Q: What does r²SCAN give for L12 TiIr3 (pressurized to 5 GPa)?
A: The lowest q = 0 optical phonon frequency ν_opt (minus sign if imaginary) is 134.7 cm⁻¹.

Q: What does HSE06 give for Cs3NbSe3Te in R3m?
A: The computed E_gap is 2.77 eV.

Q: What does HSE06 give for ordered Mg0.4Zn0.6S0.8Te0.2 in #160 ((0001) biaxial strain, ε = -1.5%)?
A: The computed E_gap is 1.06 eV.

Q: What does r²SCAN+rVV10 give for ordered Mg0.4Zn0.6S0.2Te0.8 in #160?
A: The volume is 28.3 A^3/atom.

Q: What does LDA give for the potassium rhodium selenide KRhSe2 in #166?
A: The effective mass of electrons is 0.27 m_0.

Q: What does PBEsol give for the scandium indium nitride ScIn2N3 in #164 ((0001) biaxial strain, ε = -1.5%)?
A: The volume is 11.8 A^3/atom.

Task: estimate the PBEsol+DMFT result for the Mn-Fe-Al compound MnFe2Al3 in #65.
Answer: computed E_gap 0.00 eV

Q: What does PET-OMAD-S (machine-learned potential) give for Hf3ZrTa2N6 in C2?
A: The volume is 11.1 A^3/atom.

Task: estimate the PBEsol result for the magnesium lanthanum titanium oxide MgLa2TiO6 in #12 (remark: without LO-TO splitting).
Answer: highest optical phonon frequency at Γ 715 cm⁻¹
Experiment gives MgLa2TiO6 (P21/c) a highest zone-centre phonon of 722.2 cm⁻¹ (powder, Raman).

Task: estimate the r²SCAN+SOC result for the Ru-Pt-Ag-Al compound RuPt2AgAl2 in #115.
Answer: formation energy per atom -0.23 eV atom⁻¹

Task: estimate the HLE16 result for Sb2SSeTe in P21/m.
Answer: hole effective mass mh* harmonically averaged over directions 0.238 m_0

Q: What does r²SCAN give for the tantalum nickel silicide TaNi2Si2 in #139 (at the lattice parameters of HfNi2Si2)?
A: The density of electronic states g(E) within roughly 0.2 eV on either side of the Fermi level is 0.441 states/eV per atom, the direction-averaged ωp is 3.888 eV, the ħω_p,ab is 3.719 eV, the intraband plasma energy for polarisation parallel to the c axis is 4.204 eV, the direction-averaged ρλ is 15.41 10⁻¹⁶ Ω m² and the ρ0λ within the basal plane is 15.88 10⁻¹⁶ Ω m².

Task: estimate the vdW-DF-cx result for the potassium silver antimonide K2AgSb in #63.
Answer: formation energy per atom -0.43 eV atom⁻¹

Task: estimate the r²SCAN result for Hg2Mg2Se3Te in P-4m2 (remark: without LO-TO splitting).
Answer: highest optical phonon frequency at Γ 293 cm⁻¹

Q: What does HSE06 give for tungsten monophosphide in #187?
A: The density of electronic states g(E) within roughly 0.4 eV on either side of the Fermi level is 0.311 states/eV per atom.

Q: What does r²SCAN give for ordered GeAs0.25P0.75 in #107?
A: The cell parameter a is 5.065 Å, the c-axis lattice parameter is 11.52 Å, the D_calc is 5.151 g/cc, the average distance from each atom to its closest neighbor is 2.404 Å, the shortest As–X distance (X in the first shell) is 2.472 Å and the longest As bond length in the first coordination shell is 2.589 Å.

Q: What does PBEsol give for BaAg2S2 in P-3m1?
A: The volume is 22.8 A^3/atom.
Experiment gives it a volume of 23.97 Å³/atom (diffraction).

Q: What does SevenNet-l3i5 (machine-learned potential) give for the hafnium zirconium vanadium nitride Hf2ZrVN4 in #47?
A: The lowest q = 0 optical phonon frequency ν_opt (minus sign if imaginary) is 91.76 cm⁻¹.

Q: What does PBEsol give for MgSnSeO6 in #149?
A: The effective mass of electrons is 0.32 m_0.

Q: What does RPA@PBEsol give for ordered FeSn0.5Ge0.5 in #225 (remark: doubtful: it includes the strain energy of another functional's geometry)?
A: The formation energy per atom is 0.26 eV atom⁻¹.

Task: estimate the HISS result for Ga3AlN3As in #8.
Answer: volume 13.2 A^3/atom

Q: What does PET-OMAD-S (machine-learned potential) give for PbSnSSe in #160?
A: The volume is 26.0 A^3/atom.

Q: What does HSE06 give for InGa4P5 in R3m?
A: The computed E_gap is 2.01 eV.

Task: estimate the PBEsol result for α-BFO.
Answer: formation energy per atom -1.27 eV atom⁻¹

Task: estimate the revTPSS result for the magnesium zinc aluminum germanide Mg3ZnAl3Ge2 in #189.
Answer: volume 17.5 A^3/atom

Q: What does SevenNet-0 (machine-learned potential) give for the rubidium lanthanum iodide Rb3LaI6 in #12 (remark: without LO-TO splitting)?
A: The highest optical phonon frequency at Γ is 116 cm⁻¹.

Task: estimate the WC result for ordered Zr0.25Ti0.75Si in #8 (-1% uniaxial strain parallel to [100]).
Answer: density of electronic states g(E) within roughly 0.2 eV on either side of the Fermi level 0.389 states/eV per atom, strain energy 0.823 meV per atom and σ (uniaxial, tension positive) -1.653 GPa

Q: What does PBE0 give for the thallium lanthanum telluride TlLaTe2 in #160 (at the lattice parameters of KLaTe2)?
A: The computed E_gap is 2.26 eV.

Task: estimate the r²SCAN result for BaSr5SO3Te2 in #8.
Answer: volume 26.3 A^3/atom

Q: What does HSE06+D3(BJ) give for ordered SnS1.5Te0.5 in #164 ((0001) biaxial strain, ε = +0.5%)?
A: The computed E_gap is 1.08 eV.

Task: estimate the PBEsol result for cubic cadmium(II) fluoride.
Answer: cell parameter a 5.393 Å, D_calc 6.369 g/cc and average distance from each atom to its closest neighbor 2.335 Å
Measurements on CdF2 (Fm-3m) find a = 5.39 Å (cF12) and a density of 6.33 g/cm³ (298 K).

Q: What does HSE06 give for the Pt-Sn compound Pt5Sn in #12?
A: The volume is 15.8 A^3/atom.